First-principles data

1. GeSiTi (#43), (010) surface, 6.4 Å film: DFT-PBE work function Φ 3.7 eV
2. ScSi$_4$V, (110)-oriented film, about 8 Å thick (on the ordered crystal's own axes), with La for the outermost Sc: DFT (LDA) (remark: doubtful: the cells may differ in a second way, such as a distortion that only some of them made, so their differences needn't come from the stated change) work function Φ 3.7 eV
3. CoGa$_3$ (#136), (100) surface, 6.3 Å film: DFT (LDA) work function Φ 4.4 eV
4. MoNb$_3$S$_8$ (#160), free-standing 2D crystal, 2 layers: PBE+D3(BJ) work function Φ 6.1 eV
5. hexagonal chromium disilicide, (0001) surface, 10.6 Å film: DFT (r2SCAN) (remark: doubtful) work function Φ 4.2 eV; vs observed: CrSi2 (P6222): work function 3.78 eV
6. MoS$_2$Se$_2$Ta (#8), free-standing 2D crystal, 1 layer: PBE+D3(BJ) (remark: doubtful) work function Φ 5.6 eV
7. CsCl-type HgLa (#221), (110) surface, 13.8 Å film: DFT-PBE work function Φ 3.1 eV
8. Ni$_3$Sn$_2$ (#62), (100) surface, 14.1 Å film: DFT-PBEsol work function Φ 4.6 eV
9. VW3Si8 (Immm), (010) surface, 3.9 Å film: r²SCAN+rVV10 work function Φ 4.6 eV
10. L12 MgAg3 (Pm-3m), (111) surface, 4.7 Å film: r²SCAN+D4 (remark: doubtful) work function Φ 4.1 eV
11. C$_2$SiTa (#186), (10$\bar{1}$0) surface, 13.9 Å film: DFT-PBEsol work function Φ 4.8 eV
12. 3R-niobium disulfide (#160), free-standing 2D crystal, 2 layers: r²SCAN+rVV10 work function Φ 6.3 eV
13. alpha-diplatinum silicide, (100) surface, 9.9 Å film: revPBE work function Φ 4.9 eV; vs observed: Pt2Si (I4/mmm): work function 5.6 eV (approximate mid-value of reported values)
14. Ga$_2$RhRu (#225), (110) surface, 6.3 Å film: DFT-PBEsol work function Φ 4.8 eV
15. Al$_2$CuNi (#123), (110) surface, 8.3 Å film: DFT (LDA) work function Φ 4.8 eV
16. Al$_4$NiZn (#97), (100) surface, 12.1 Å film: DFT (LDA) work function Φ 4.3 eV
17. D022 tantalum trialuminide, (100) surface, 3.8 Å film: DFT (r2SCAN) work function Φ 4.4 eV; vs observed: TaAl3 (phase not stated): work function 3 eV (1500 K, approximate)
18. tantalum carbide (TaC) (#194), (11$\bar{2}$0) surface, 3.7 Å film: DFT-PBE work function Φ 3.8 eV; vs observed: TaC (Fm-3m): work function 3.8 eV
19. AgAuSn$_2$, (10$\bar{1}$0)-oriented film, about 7 Å thick, with Pb for the outermost Sn: PBE+D3 work function Φ 3.8 eV
20. 3R-niobium diselenide, free-standing 2D crystal, 3 layers: PBE+D3(BJ) (remark: doubtful: the result may have an error that comes from the set-up or the analysis) work function Φ 5.5 eV; vs observed: NbSe2 (P63/mmc): work function 5.9 eV
21. face-centered cubic copper, (001) surface, 10.9 Å film: DFT (r2SCAN) work function Φ 4.5 eV; vs observed: work function 4.6 eV (single crystal, (001) face)
22. Co$_2$HfSi$_2$W (#26), (010) surface, 7.1 Å film: DFT-PBE work function Φ 3.9 eV
23. FeB-type zirconium monosilicide, (010) surface, 3.8 Å film: DFT (LDA) work function Φ 4.1 eV
24. B20 manganese monosilicide, (001) surface, 6.8 Å film: DFT (LDA) work function Φ 4.3 eV